{"compound": "vanadium hafnium silicide (VHfSi2)", "space_group": "P21/m", "method": "PET-MAD-S 1.6 (machine-learned potential)", "ΔE_f [eV per atom]": -0.59}
{"compound": "MnOTe", "space_group": "Imm2", "method": "GGA-PBEsol", "ΔE_f [eV per atom]": -0.85}
{"compound": "Co-Ni-Ir compound Co10NiIr", "space_group": "P3m1", "method": "DFT-LDA", "remark": "doubtful: it includes the strain energy of another functional's geometry", "ΔE_f [eV per atom]": 0.09}
{"compound": "MgZrO3", "space_group": "P4mm", "method": "GGA-PBEsol", "ΔE_f [eV per atom]": -2.83}
{"compound": "La2GeCl2", "space_group": "R-3m", "method": "MACE-MPA-0+D3(BJ) (machine-learned potential)", "ΔE_f [eV per atom]": -1.82}
{"compound": "lithium bromide (LiBr)", "space_group": "P63/mmc", "measured": "LiBr (Fm-3m): formation enthalpy = -350.2 kJ/mol (298 K, thermochemical tables)", "method": "GGA-PBEsol", "ΔE_f [eV per atom]": -1.67}
{"compound": "gallium indium antimonide (GaIn2Sb3)", "space_group": "Cc", "method": "RPBE", "remark": "doubtful: it includes the strain energy of another functional's geometry", "ΔE_f [eV per atom]": -0.15}
{"compound": "ordered TiGe0.25Si1.75", "space_group": "C2", "method": "DFT-LDA", "remark": "doubtful: it includes the strain energy of another functional's geometry", "ΔE_f [eV per atom]": -0.64}
{"compound": "cesium calcium niobium oxide (CsCa2Nb3O10)", "space_group": "P4/mmm", "method": "GGA-PBEsol", "remark": "doubtful: it includes the strain energy of another functional's geometry", "ΔE_f [eV per atom]": -2.88}
{"compound": "lead strontium zirconium oxide (PbSrZr2O6)", "space_group": "Amm2", "method": "GGA-PBEsol", "remark": "doubtful: it includes the strain energy of another functional's geometry", "ΔE_f [eV per atom]": -2.95}
{"compound": "TiAlAs2", "space_group": "P-4m2", "method": "BLYP", "remark": "doubtful: it includes the strain energy of another functional's geometry", "ΔE_f [eV per atom]": -0.50}
{"compound": "scandium gallium nitride (Sc4Ga3N7)", "space_group": "C2/m", "method": "GGA-PBEsol", "ΔE_f [eV per atom]": -1.23}